{"formula": "RbGaPH (11-20) surface", "sg": "No. 156", "case": "5.9 Å thin film", "xc": "HISS", "theoretical energy band gap [eV]": 2.21}
{"formula": "Ti4CoGe3", "sg": "I4/mcm", "case": "(101) surface, 6.6 Å film", "xc": "HSE06", "theoretical energy band gap [eV]": 0.00}
{"formula": "SrScCuSSe2 (1 1 0) surface", "sg": "No. 63", "case": "11.2 Å thin film", "xc": "HSE06", "theoretical energy band gap [eV]": 2.02}
{"formula": "Fe2Al intermetallic", "sg": "No. 141", "case": "(1 1 0) surface, 5.0 Å thin film", "xc": "HISS", "theoretical energy band gap [eV]": 0.00}
{"formula": "NbW2Mo", "sg": "Immm", "case": "(010) surface, 4.5 Å film", "xc": "HISS", "theoretical energy band gap [eV]": 0.00}
{"formula": "HfZrSnSe6", "sg": "R3", "case": "sheet, 1 layer", "xc": "rVV10", "remark": "doubtful: the gap is so narrow that the bands may be crossed or inverted", "theoretical energy band gap [eV]": 0.08}
{"formula": "Au3Cu intermetallic", "sg": "No. 47", "xc": "LDA", "theoretical energy band gap [eV]": 0.00, "experiment": "Au3Cu (ordered L1_2, Pm-3m): band gap = 0 eV (metallic, no gap)"}
{"formula": "Pd7Cu5 intermetallic", "sg": "No. 12", "case": "(1 0 0) surface, 3.6 Å thin film", "xc": "PBEsol", "theoretical energy band gap [eV]": 0.00}
{"formula": "AmI2", "sg": "P21/c", "case": "(001) surface, 7.6 Å film", "xc": "HISS", "theoretical energy band gap [eV]": 2.19}
{"formula": "SmNi4Sn2 intermetallic", "sg": "No. 140", "xc": "r²SCAN", "theoretical energy band gap [eV]": 0.00}
{"formula": "Ba2CuGe2O7", "sg": "No. 113", "xc": "r2SCAN+rVV10", "theoretical energy band gap [eV]": 1.08}
{"formula": "LaSeCl", "sg": "No. 62", "xc": "HISS", "theoretical energy band gap [eV]": 2.44}
{"formula": "La2LuScO6 (lanthanum lutetium scandium oxide)", "sg": "No. 156", "case": "(11-20) surface, 7.4 Å thin film", "xc": "SOGGA", "theoretical energy band gap [eV]": 2.88}
{"formula": "Ba2AuCu intermetallic", "case": "film with its surfaces parallel to the (11-20) planes, around 9 angstroms thick, outermost gold swapped out for platinum", "xc": "PBEsol", "theoretical energy band gap [eV]": 0.00}
{"formula": "Pd3Cu7 intermetallic", "sg": "No. 12", "case": "(1 0 0) surface, 12.9 Å thin film", "xc": "HSE06", "theoretical energy band gap [eV]": 0.00}
{"formula": "beta-tellurium trioxide", "xc": "HSE06", "theoretical energy band gap [eV]": 3.01, "experiment": "band gap = 3.25 eV (VF3-type rhombohedral (phase I, beta-TeO3), powder)"}